Calculated properties

formula  space group  case  measured  functional  remark  result
tetragonal lithium calcium silicate  I$\bar{4}$2m, #121  -  -  r2SCAN meta-GGA  -  static dielectric constant κ 9
monoclinic Hg$_3$(SeO$_4$)(TeO$_3$)$_2$  P2$_1$, #4  -  -  r2SCAN+rVV10  -  formation energy from the elements -0.8 eV per atom
tetragonal Na$_2$BeSiO$_4$  I$\bar{4}$, #82  temperature: 300  -  Boltzmann equation in PET-MAD, on a structure that the potential relaxed and DFT didn't  -  coherence (tunnelling) conductivity normalised to total κ$_L$ at 300 K (BTE, MLIP force constants) 11 %; four-phonon scattering rate normalized to the total rate for heat-carrying phonons at 300 K (BTE with MLP force constants) 15 %; κ-weighted median phonon MFP (MLIP, BTE, 300 K) 9.9 nm
SnF2  P4/nmm  -  -  r2SCAN with independent particles and HSE06's gap, at 589 nm  -  birefringence at 589 nm (if below the direct band gap) 0.099; real part of the refractive index at 589 nm (provided the direct gap exceeds the photon energy) 1.81
RbAgNb2O6  R3m  -  -  r2SCAN meta-GGA  -  static dielectric constant κ 38
monoclinic Cs$_3$BAs$_2$  C2/c, #15  -  Cs3BAs2 (phase not stated): density 3.929 g/cm³ (monoclinic, calculated from X-ray cell)  r2SCAN+rVV10  -  crystallographic density D$_x$ 3.89 g/cc; energy relative to the most stable decomposition products 35 meV atom⁻¹; cohesive energy E$_c$ 2.98 eV per atom
monoclinic HgF$_2$·2H$_2$O  C2/m, #12  -  -  optB86b-vdW  -  average volume per atom 10 Å3/atom
monoclinic TaNCl  P2$_1$/m, #11  -  -  r2SCAN+rVV10  -  crystallographic density D$_x$ 7.42 g/cc; cohesive energy E$_c$ 6.25 eV per atom; electronic density of states at the Fermi level N(E$_F$) 0.101 per eV per atom
trigonal LuCuSe$_2$  P3m1, #156  -  -  r2SCAN meta-GGA  -  electron effective mass for density of states calculations 3.104 m₀; m*$_e$ along the lightest axis 0.489 m₀; heaviest principal electron mass 7.433 m₀; CB to CB+1 separation ΔE at the CBM k-point 1.69 eV; m*$_{DOS}$,h 1.224 m₀; smallest principal effective mass of holes 0.68 m₀
orthorhombic barium titanate  Pnma, #62  -  -  r2SCAN meta-GGA  -  frequency of the lowest-lying optical mode 100 1/cm; lowest IR-active phonon frequency 106 1/cm; width of the range with a negative dielectric constant within the 30–330 cm⁻¹ window 79 1/cm
hexagonal CaLaO(BO$_3$)  P$\bar{6}$2c, #190  -  -  PBE0  -  theoretical minimum direct band gap 5.82 eV; crystallographic density D$_x$ 4.47 g/cc
NbOClF  C2  -  -  r2SCAN+rVV10  -  crystallographic density D$_x$ 3.96 g/cc; energy relative to the most stable decomposition products 53 meV atom⁻¹; cohesive energy E$_c$ 5.55 eV per atom
BiBO3  R3m  -  -  HSE06 hybrid DFT  -  theoretical minimum direct band gap 4.93 eV
orthorhombic Ca$_3$Ti$_2$ON$_4$  Immm, #71  -  -  r2SCAN+rVV10  -  net magnetic moment μ 0.0 μB per atom
orthorhombic potassium pentasulfide  P2$_1$2$_1$2$_1$, #19  -  density 2.128 g/cm³  r2SCAN+rVV10  -  crystallographic density D$_x$ 2.23 g/cc; energy relative to the most stable decomposition products -11 meV atom⁻¹; cohesive energy E$_c$ 3.18 eV per atom
orthorhombic ThOs$_2$SiC  Cmcm, #63  -  -  r2SCAN meta-GGA  -  theoretical bandgap 0.0 eV
cubic lithium sulfide  -  -  -  phonons at Γ and the response to a field (r2SCAN)  -  ε$_{static}$ as supplied to AMSET 7.2; effective polar optical phonon energy 58 meV
BaPd2  P63/mmc  -  -  r2SCAN meta-GGA  -  net magnetic moment μ 0.0 μB per atom
hexagonal LiCuSb  P6$_3$mc, #186  -  -  r2SCAN, from the optical spectrum  -  ω$_p$,intra 5.89 eV
cubic LaRhH$_3$  Pm$\bar{3}$m, #221  -  -  r2SCAN meta-GGA  -  crystallographic density D$_x$ 7.49 g/cc; cohesive energy E$_c$ 3.90 eV per atom; electronic density of states at the Fermi level N(E$_F$) 0.335 per eV per atom
cubic LuScPtAu  F$\bar{4}$3m, #216  -  -  r2SCAN meta-GGA  -  net magnetic moment μ 0.0 μB per atom
tetragonal barium hafnium sulfide  I4/mcm, #140  -  -  r2SCAN+rVV10  -  lowest zone-center optical phonon frequency 42 1/cm; maximum zone-center phonon frequency with LO-TO splitting 447 1/cm; average polar-mode frequency ⟨ω⟩ 79 1/cm
hexagonal NaTaS$_2$  P6$_3$mc, #186  -  -  r2SCAN meta-GGA  -  theoretical bandgap 0.6 eV
orthorhombic SrNpN$_3$  Ibam, #72  -  -  r2SCAN meta-GGA  -  formation energy from the elements -1.2 eV per atom
Ca3YTe4  Pm-3m  wavelength: 633, thickness: 10  -  r2SCAN, for the best-conducting or the mean polarisation  -  lowest plasmon energy ħω_p (highest-conductivity or averaged polarization) 1.33 eV
monoclinic CaHf$_2$S$_4$  C2/m, #12  -  -  r2SCAN meta-GGA  -  crystallographic density D$_x$ 5.68 g/cc; cohesive energy E$_c$ 5.70 eV per atom; electronic density of states at the Fermi level N(E$_F$) 0.428 per eV per atom
Y2S3  R-3c  -  Y2S3 (P21/m): volume 23.57 Å³/atom (293 K, diffraction)  PBEsol, at 300 K with vibrations  -  PBEsol volume at 300 K including vibrational effects 24.79 Å3/atom
tetragonal Hf$_2$TiSb  I4/mcm, #140  -  -  r2SCAN meta-GGA  the magnetic order is undecided  maximum local magnetic moment 0.05 μB; saturation magnetization 0.04 T; absolute value of the spin polarization at E$_F$ 7 %; energy advantage of parallel spin alignment over the best alternative arrangement 1 meV per magnetic atom
Li6ZnO4  P42/nmc  -  -  r2SCAN+rVV10  without LO-TO splitting  highest optical phonon frequency at Γ 702 1/cm
tetragonal LiSbS$_2$  P4$_1$2$_1$2, #92  -  -  r2SCAN+rVV10  -  electron effective mass m* 0.36 m₀
cubic LuRh$_3$  Pm$\bar{3}$m, #221  -  -  r2SCAN meta-GGA  -  formation energy from the elements -0.6 eV per atom
tetragonal TiNbMo$_4$  P4/mmm, #123  -  -  DFT (PBEsol)  -  formation energy from the elements -0.1 eV per atom